NiCuAl₃ in P3m1 / PBEsol / mean density of states in a window of roughly ±0.2 eV centred on EF 0.198 states/eV per atom / G_Hill 87.68 GPa / polycrystalline Young's modulus (Hill) 214.8 GPa / elastic stiffness constant C11 238.2 GPa / elastic stiffness constant C12 81.61 GPa / elastic stiffness constant C13 59.51 GPa
BaSiF₆ in R3̄m / r2SCAN (remark: doubtful: two programs disagree under PBEsol) / shear sound speed (polycrystalline) 2.578 km/s
WC-type NbN, (112̄0) biaxial strain, ε = +2% / PBEsol / mean density of states in a window of roughly ±0.2 eV centred on EF 0.103 states/eV per atom / intraband plasma frequency ωp (isotropic average) 1.617 eV / direction-averaged ρλ 66.42 10⁻¹⁶ Ω m² / E_strained − E_unstrained 19.20 meV/atom / mean in-plane stress (negative in compression) 14.13 GPa [lab value: NbN (Fm-3m): plasma energy = 10.6 eV (film, ellipsometry)]
rutile SnO2 in P42/mnm / PBEsol / elastic stiffness constant C44 88.27 GPa / Voigt-Reuss-Hill Poisson ratio ν_VRH 0.301 [lab value: C44 = 103.1 GPa (cassiterite (rutile structure), 298 K), Poisson's ratio = 0.29 (single crystal, Voigt-Reuss-Hill average of ultrasonic elastic constants)]
hcp Ag in P63/mmc, +1% biaxial strain in the (0001) plane / PET-MAD-S 1.6 (machine-learned potential) / average volume per atom 17.7 A^3/atom [lab value: unstrained Ag (P63/mmc): volume = 17.81 Å³/atom (diffraction)]
HfZrV₂N₄ in Cmmm / PBEsol (remark: not the ground state) / net spin moment 0.23 Bohr magnetons per atom
Y2C in R-3m, +4.5% biaxial strain in the (0001) plane, other dimensions held / PBE / mean density of states in a window of roughly ±0.2 eV centred on EF 1.046 states/eV per atom / mean Fermi speed 1.902 10⁵ m/s / E_strained − E_unstrained 51.03 meV/atom / mean in-plane stress (negative in compression) 7.289 GPa
L12 ScAl₃, external pressure of 2.5 GPa / r2SCAN / mean density of states in a window of roughly ±0.2 eV centred on EF 0.280 states/eV per atom / mean Fermi speed 8.336 10⁵ m/s / intraband plasma frequency ωp (isotropic average) 5.980 eV / direction-averaged ρλ 13.05 10⁻¹⁶ Ω m²
In₂AlP₃ in I4̄m2 / PBE / average volume per atom 24.3 A^3/atom
NaCl-type SrTe, external pressure of 2 GPa / HSE06@PBE / computed Eg 2.25 eV [lab value: SrTe (Fm-3m) at ambient pressure: smallest direct gap = 3.6 eV (optical spectroscopy)]
2H delafossite CuYO₂ / PET-OMAD-S (machine-learned potential) / G_Hill 54.94 GPa / polycrystalline Young's modulus (Hill) 143.6 GPa / elastic stiffness constant C11 195.5 GPa / elastic stiffness constant C12 57.75 GPa / elastic stiffness constant C13 89.21 GPa / elastic stiffness constant C33 284.6 GPa
KTlO₂ in R3̄m / PBEsol (remark: without LO-TO splitting) / highest Γ-point phonon frequency 417 cm-1
half-Heusler ZrPtGe, with the lattice vectors of TiPtGe / WC+SOC / computed direct gap Eg,dir 1.877 eV
LiZnF₃ in Pm3̄m / PBE / average volume per atom 13.0 A^3/atom
GaAlP2 in P3m1, at 4 GPa / PBEsol (remark: without LO-TO splitting) / highest Γ-point phonon frequency 460 cm-1
InAuPdSn in P3m1 / SevenNet-0 (machine-learned potential) (remark: without LO-TO splitting) / highest Γ-point phonon frequency 148 cm-1
YGaN₂ in P4̄m2, (110) biaxial strain, ε = +1.5% / LAK / directionally averaged hole effective mass (harmonic mean) 1.489 m_0 / E_strained − E_unstrained 3.494 meV/atom / mean in-plane stress (negative in compression) 1.878 GPa
RbO₃F in R3m / HSE06@PBE / computed Eg 4.99 eV
B2 AuMg / PET-OMAD-S (machine-learned potential) / G_Hill 31.74 GPa / polycrystalline Young's modulus (Hill) 84.75 GPa / elastic stiffness constant C11 104.0 GPa / elastic stiffness constant C12 76.35 GPa / elastic stiffness constant C44 54.80 GPa / Voigt-Reuss-Hill Poisson ratio ν_VRH 0.335
MoVC in P3m1 / PET-OMat-S (machine-learned potential) / enthalpy of formation -0.35 eV per atom
KO₃Br in R3m, (0001) biaxial strain, ε = +2.4% / GLLB-SC / directionally averaged hole effective mass (harmonic mean) 1.522 m_0
KTiS₂ in P3̄m1 / PET-MAD-S 1.6 (machine-learned potential) (remark: without LO-TO splitting) / highest Γ-point phonon frequency 404 cm-1
half-Heusler HfNiSi / PBE / directionally averaged hole effective mass (harmonic mean) 0.650 m_0 / G_Hill 85.91 GPa / polycrystalline Young's modulus (Hill) 216.8 GPa / elastic stiffness constant C11 265.7 GPa / elastic stiffness constant C12 94.99 GPa
ordered AlP₀.₅As₀.₅ in P4̄m2, (001) biaxial strain, ε = +4.5% / PBE / computed Eg 1.05 eV
ordered Hg₀.₅Zn₀.₅S in R3m / Stillinger-Weber (force field) / average volume per atom 22.3 A^3/atom
zinc-blende BeSe / PBEsol / average volume per atom 16.9 A^3/atom
α-Hf, +1.5% shear, axes [0001] and [112̄0] / r2SCAN / frequency of the lowest Γ-point optical mode (negative values denote imaginary frequencies) 85.76 cm-1
SnGeO4 in Cmmm / LDA / computed Eg 0.87 eV
zinc-blende AlP in F-43m / GW (G0W0 from PBE) / computed Eg 2.36 eV [lab value: band gap = 2.5 eV (sphalerite, 298 K)]
PtTe in P6̄m2 / PBEsol (remark: without LO-TO splitting) / highest Γ-point phonon frequency 68 cm-1 [lab value: PtTe (R-3m): highest zone-centre phonon = 185.1 cm⁻¹ (film, Raman)]
B2 IrAl / LDA / computed Eg 0.00 eV
In₂AlNP₂ in Imm2 / revPBE+D3(BJ) / average volume per atom 19.4 A^3/atom